DFT results

Formula, Symmetry, System, Method, Remark, Result, measured
Ga4GeSb2Te, I-4, -, r²SCAN+rVV10, -, modulus of rigidity 34 GPa; modulus of elasticity in tension 85 GPa, -
C-type scandium oxide, -, -, HSE06, -, calculated electronic band gap 5.70 eV, band gap 6.3 eV
BaZr₄(AsO₄)₆, "R3̄, rhombohedral", -, HSE06, -, calculated minimum direct band gap 6.49 eV; calculated SOC-corrected band gap 6.46 eV, -
Pr₁₂Ni₆Zn, "Im3̄, cubic", -, r2SCAN, -, avg. imaginary dielectric constant from band-to-band transitions (800–2500 nm) 49.6; mean absorption cross section per unit volume of a small sphere in water at wavelengths from 700 to 1350 nm 4.6 μm² per μm³; mean absorption cross section per unit volume of a small sphere in water at wavelengths from 400 to 700 nm 16.3 μm² per μm³, -
TmPdZn, "P6̄2m, hexagonal", (202̄1) face, r2SCAN, -, γ_surf 1.30 J/m², -
AgCu₂SbTe₄, "I4̄2m, tetragonal", -, HSEsol, -, V/N 28.6 Å³ per atom, -
LaGeBi, Cmcm, -, "r²SCAN, from the optical spectrum", -, Drude plasma energy ħω_p 4.79 eV, -
Pd₂CuBe, "P4/mmm, tetragonal", (110) face, r2SCAN, -, electron work function 4.76 eV, -
Cu2SiSe2S, Cmc21, -, r2SCAN, -, V/N 19.5 Å³ per atom, -
Ag2ZnSiS4, I-4, -, "r²SCAN, of the electrons alone, at long wavelengths", -, n_max − n_min 0.081; refractive index (RI) 2.433, -
TbMnSi, "Pnma, orthorhombic", -, r2SCAN, -, V/N 19.2 Å³ per atom, volume 18.98 Å³/atom (diffraction)
Cr₃B₄, "Immm, orthorhombic", start: r²SCAN, G0W0@r²SCAN, -, inelastic lifetime τ of 2 eV electrons in the G0W0 approximation 2.9 fs; G0W0 electron inelastic mean free path at 2 eV 1.0 nm; G0W0 hole lifetime at 2 eV 4.3 fs; inelastic mean free path (IMFP) of 2 eV holes from G₀W₀ 1.6 nm; G0W0 electron inelastic mean free path at 5 eV 0.5 nm, -
Hg₃TeSe₂, "Cc, monoclinic", -, r²SCAN+rVV10, -, net magnetization 0.00 μB/atom, -
Ba₃Ta₄O₁₂, "Im3̄m, cubic", -, PBEsol, -, bulk modulus B 202 GPa, -
Ho3VO6, R-3, -, r²SCAN+U, 4f levels left out, calculated electronic band gap 1.50 eV, -
MgSiSbP, I212121, (001) surface, r2SCAN, -, γ_surf 0.67 J/m², -